{"formula": "Be2Zn2TeSe3", "sg": "Pm", "xc": "PBEsol", "relative permittivity εr (electronic contribution, averaged over directions)": 7.147, "mean long-wavelength refractive index": 2.673}
{"formula": "ZrSn₂S₄Se₂", "sg": "P3m1", "xc": "r²SCAN+D3(BJ)", "average volume per atom [Å³/atom]": 23.9}
{"formula": "Ba₂ZrSnO₆", "sg": "Fm3̄m", "xc": "r²SCAN", "remark": "without LO-TO splitting", "ω_max(Γ) [cm-1]": 778}
{"formula": "CsCdGaCl₆", "sg": "P312", "xc": "r²SCAN+SOC", "average volume per atom [Å³/atom]": 32.2}
{"formula": "BaBiO₂I", "sg": "I4mm", "xc": "r²SCAN+D3(BJ)", "remark": "without LO-TO splitting", "ω_max(Γ) [cm-1]": 404}
{"formula": "cadmium gallate (CdGa₂O₄)", "sg": "Imma", "xc": "MACE-MPA-0 (machine-learned potential)", "G_Hill [GPa]": 60.62, "E_VRH [GPa]": 161.4, "ω_max(Γ) of the simulation cell [cm-1]": 637.4, "VRH Poisson's ratio": 0.332, "speed of sound (longitudinal, polycrystalline) [km s⁻¹]": 6.168, "aggregate shear-wave velocity VS [km s⁻¹]": 3.097}
{"formula": "Ca₂Pt₃Au", "sg": "R3̄m", "xc": "vdW-DF-C09", "density of states within about 0.2 eV of the Fermi energy [states/eV per atom]": 0.576}
{"formula": "1T-PtSe2", "sg": "P-3m1", "case": "+1.5% uniaxial strain along [11-20]", "xc": "LAK", "density of states within about 0.2 eV of the Fermi energy [states/eV per atom]": 0.112}
{"formula": "CsKS", "sg": "R3̄m", "xc": "LDA", "calculated direct gap Eg,dir [eV]": 2.370}
{"formula": "NiSnF₆", "sg": "R3̄", "case": "uniaxial strain ∥ [0001]: -3%, transverse dimensions constant", "xc": "LDA", "largest single-site spin moment (m_max) [Bohr magnetons]": 1.674, "energy relative to the unstrained structure [meV atom⁻¹]": 4.907, "longitudinal stress in uniaxial tension (+) or compression (−) [GPa]": -3.324}
{"formula": "rock-salt InN", "sg": "Fm-3m", "xc": "GFN1-xTB (tight binding)", "average volume per atom [Å³/atom]": 14.3, "experiment": "InN (P63mc): volume 15.39 Å³/atom (diffraction)"}
{"formula": "V₂Ru₂Pt₃Au", "sg": "Fmmm", "xc": "PBEsol", "remark": "doubtful: the cell and its end members may not have kept one structure", "E_mix (ref. VRuPt₂ and VRuAu₂, both P4/mmm) [meV atom⁻¹]": 27.75}
{"formula": "CrPt₅", "sg": "P6̄2m", "xc": "r²SCAN", "remark": "not the ground state", "calculated band gap Eg [eV]": 0.00}
{"formula": "Sr2Li2SSeF2", "sg": "P4mm", "xc": "PBEsol0+SOC", "calculated band gap Eg [eV]": 4.79}
{"formula": "SrZrSO6", "sg": "P312", "case": "+1.2% shear strain between [11-20] and [0001]", "xc": "HSE06", "calculated direct gap Eg,dir [eV]": 3.998}
{"formula": "Ca₂MgN₂", "sg": "C2/m", "case": "(001)-plane biaxial strain: +1%", "xc": "MACE-MPA-0 (machine-learned potential)", "remark": "without LO-TO splitting", "ω_max(Γ) [cm-1]": 520}
{"formula": "hawleyite (cadmium sulphide)", "case": "under uniaxial strain of +0.5% in the [001] direction", "xc": "r²SCAN50", "calculated direct gap Eg,dir [eV]": 4.581, "experiment": "unstrained CdS (β, zincblende, F-43m): band gap 2.5 eV"}
{"formula": "rutile ruthenium(IV) oxide", "xc": "r²SCAN+SOC", "average volume per atom [Å³/atom]": 10.4, "experiment": "volume 10.46 Å³/atom (diffraction)"}
{"formula": "Ag₂Rh₃Zn", "sg": "P4/mmm", "xc": "PET-OMat-S (machine-learned potential)", "softest optical mode frequency at q = 0 (negative if unstable) [cm-1]": 67.66}
{"formula": "zinc silicon nitride (ZnSiN₂)", "sg": "R3̄m", "xc": "mBJ", "directional harmonic mean hole mass ⟨1/mh*⟩⁻¹ [m_0]": 0.735}
{"formula": "NaCl-type hafnium monocarbide", "case": "(111)-plane biaxial strain: +3%", "xc": "PET-OMAD-S (machine-learned potential)", "average volume per atom [Å³/atom]": 12.7}
{"formula": "Cs₂Ga₂As₂O", "sg": "C2/m", "case": "shear strain of +6.75% between the [100] and [010] directions", "xc": "HSE06", "calculated band gap Eg [eV]": 1.59}
{"formula": "Al₅PAsSb₃", "sg": "Imm2", "xc": "SevenNet-l3i5+D3(BJ) (machine-learned potential)", "bulk modulus B0 [GPa]": 66}
{"formula": "CuAl3P2Se2", "sg": "P-4m2", "case": "+1% biaxial strain in the (001) plane", "xc": "r²SCAN", "remark": "doubtful", "relative permittivity εr (electronic contribution, averaged over directions)": 7.173, "mean long-wavelength refractive index": 2.678}